At the DFT-PBEsol level, Ba<sub>2</sub>ZnTeO<sub>6</sub> (space group Fm-3m) (under biaxial strain of -2% in the (001) plane) shows a calculated energy band gap of 0.8 eV. When unstrained Ba2ZnTeO6 (12-layer polytype, R-3m) is measured, the band gap is 3.52 eV (powder, UV-visible absorption).

According to DFT (LDA), PbCdTe<sub>2</sub> (space group Cm) has a formation enthalpy of -0.3 eV atom⁻¹.

According to DFT-PBE, fcc LaH<sub>3</sub> (uniaxially strained by -0.5% along [110]) (remark: doubtful) has a min. optical phonon freq. at Γ (imag. as negative) of 251.1 cm-1.

According to DFT-r2SCAN, ordered Zr<sub>0.25</sub>Ti<sub>0.75</sub>Si (space group Pm) (at a pressure of 4 GPa) has a maximum first-shell Ti–neighbour separation r<sub>max</sub> of 2.824 Å and a relative volume change of -2.481 %.

According to DFT-PBEsol, Pb<sub>2</sub>ZrTiO<sub>6</sub> (space group P4mm) has a formation enthalpy of -2.5 eV atom⁻¹.

At the RPBE level, Sr<sub>2</sub>TiNbO<sub>6</sub> (space group P4/mmm) (under biaxial strain of -1% in the (001) plane) shows a volume per atom of 13 Å3/atom.

According to DFT-r2SCAN, Rb<sub>3</sub>Sb<sub>2</sub>Cl<sub>9</sub> (space group P321) has a conduction-band effective mass of 0.93 m0.

At the DFT-PBE level, Sr<sub>2</sub>SiCO<sub>6</sub> (space group R32) (under biaxial strain of +3% in the (0001) plane) (remark: without LO-TO splitting) shows a highest-frequency Γ mode without LO–TO splitting of 1329 cm-1.

At the SevenNet-l3i5 (machine-learned potential) level, Na<sub>2</sub>PbO<sub>2</sub> (space group C2/c) shows a formation enthalpy of -1.2 eV atom⁻¹.

According to MACE-MPA-0+D3(BJ) (machine-learned potential), P-AuBr (under biaxial strain of +2.4% in the (001) plane) has a strain energy E<sub>s</sub> of 2.094 meV atom⁻¹ and an average in-plane stress (tensile positive) of 0.504 GPa.

At the PBEsol+U level, cubic perovskite TlMnF<sub>3</sub> (uniaxially strained by +2.25% along [001]) shows a calculated energy band gap of 3.2 eV.

At the PET-OMAD-S (machine-learned potential) level, H2ZrMoO6 (space group R-3) shows a volume per atom of 9 Å3/atom.